Pd3Pb in Pm-3m by r2SCAN meta-GGA -> volume 17 Å³ per atom [observed: volume = 16.16 Å³/atom (diffraction)]
alpha-Zr in P63/mmc by optB86b-vdW -> volume 23 Å³ per atom [observed: volume = 23.28 Å³/atom (diffraction)]
rutile ZnF2 in P42/mnm by vdW-DF2 -> volume 13 Å³ per atom [observed: volume = 11.56 Å³/atom (293 K, diffraction)]
oldhamite (CaS) by r²SCAN+D3 -> volume 23 Å³ per atom [observed: volume = 23.03 Å³/atom (diffraction)]
LiSn₂As₂ in R3̄m by SCAN -> volume 24 Å³ per atom
orthorhombic CaGeO₃ perovskite by r²SCAN+D4 -> volume 10 Å³ per atom [observed: volume = 10.32 Å³/atom (diffraction)]
BiPS₄ in Ibca by r2SCAN meta-GGA -> volume 25 Å³ per atom [observed: volume = 24.13 Å³/atom (diffraction)]
γ-WO₃ by revPBE+D3 (remark: D3 may have made this false) -> volume 14 Å³ per atom [observed: volume = 13.22 Å³/atom (diffraction)]